crystal & space group & system & method & remark & result & lab value \\
\hline
Mg$_{3}$ZnS$_{4}$ & #65 & - & DFT (PBEsol) & - & E$_{form}$ -1.25 eV/atom & - \\
Hf$_{3}$Co$_{4}$Ni$_{2}$Si$_{6}$ & #22 & - & r2SCAN meta-GGA & doubtful: it includes the strain energy of another functional's geometry & E$_{form}$ -0.72 eV/atom & - \\
MoSSe & - & sheet, -0.8% uniaxial strain in its plane, at right angles to a shortest lattice vector & DFT-LDA & doubtful & ionization energy 6.22 eV & - \\
HfTiO$_{4}$ & #115 & - & r2SCAN meta-GGA & - & E$_{form}$ -3.43 eV/atom & HfTiO4 (orthorhombic alpha-PbO2 type, disordered, Pbcn): formation enthalpy = -2034 kJ/mol, or -3.513 eV/atom (powder, 298 K, oxide-melt solution calorimetry with tabulated oxide enthalpies) \\
HfSnO$_{4}$ & #59 & - & DFT (PBEsol) & - & density 8.972 g cm⁻³; average nearest-neighbor distance 2.040 Å; lattice constant a 3.538 Å; lattice parameter b 3.582 Å; unit-cell parameter c 10.55 Å; ⟨d⟩ from the Sn site to its 4 NNs 2.048 Å & - \\
PtCu$_{3}$ & #12 & biaxially strained by -2.25% in the (100) plane & MACE-MPA-0 (machine-learned potential) & - & volume per atom 12.7 A^3/atom & - \\
ZrMoCN & P3m1 & - & DFT (PBE) & - & lowest Γ-point phonon frequency excluding acoustic modes (imaginary reported as negative) 134.5 cm-1 & - \\
HfZrN$_{2}$ & #187 & - & RPBE & - & DOS near E$_{F}$ (about ±0.2 eV) 0.284 states/eV per atom; average Fermi velocity 5.609 10⁵ m/s & - \\
Rb$_{2}$Au$_{2}$Zr$_{2}$PN$_{3}$ & #42 & - & HSE06@PBE & - & calculated direct gap E$_{g}$,dir 1.089 eV & - \\
WMoS$_{4}$ & #187 & biaxially strained by +2% in the (0001) plane & PET-OMAD-S+D3(BJ) (machine-learned potential) & - & lowest Γ-point phonon frequency excluding acoustic modes (imaginary reported as negative) 35.13 cm-1 & - \\
TaWS$_{2}$Se$_{2}$ & #156 & biaxially strained by -1.5% in the (0001) plane & PBE+D3(BJ) & - & lattice constant a 3.240 Å; unit-cell parameter c 12.40 Å; density 8.641 g cm⁻³; average nearest-neighbor distance 2.470 Å; distance from sulfur to the closest atom in its first coordination shell 2.415 Å; longest center-to-vertex distance in the S coordination polyhedron 2.441 Å & - \\
Ti & P6/mmm & - & rev-vdW-DF2 & doubtful: the average over energy may be far from the value at the Fermi level itself, and can even change the other way & DOS near E$_{F}$ (about ±0.2 eV) 1.051 states/eV per atom & - \\
ScTeCl & - & sheet, +2% biaxial strain in its plane & DFT (PBEsol) & without LO-TO splitting & top zone-centre optical mode 287 cm-1 & - \\
Gd2RhGa8 & P4/mmm & - & PBE+U & - & volume per atom 19.3 A^3/atom & - \\
pyrochlore La2Ti2O7 & Fd-3m & +0.5% uniaxial strain along [110] & r2SCAN meta-GGA & - & density 5.673 g cm⁻³; average nearest-neighbor distance 2.065 Å; distance from titanium to the closest atom in its first coordination shell 1.990 Å; longest center-to-vertex distance in the Ti coordination polyhedron 2.001 Å; average lateral strain -0.140 % & unstrained La2Ti2O7 (monoclinic layered perovskite, P21): density = 5.78 g/cm³ (theoretical density from unit cell) \\
EuNiAl$_{4}$ & #11 & - & PBE+U & - & largest single-site spin moment (m$_{max}$) 6.670 μ_B & - \\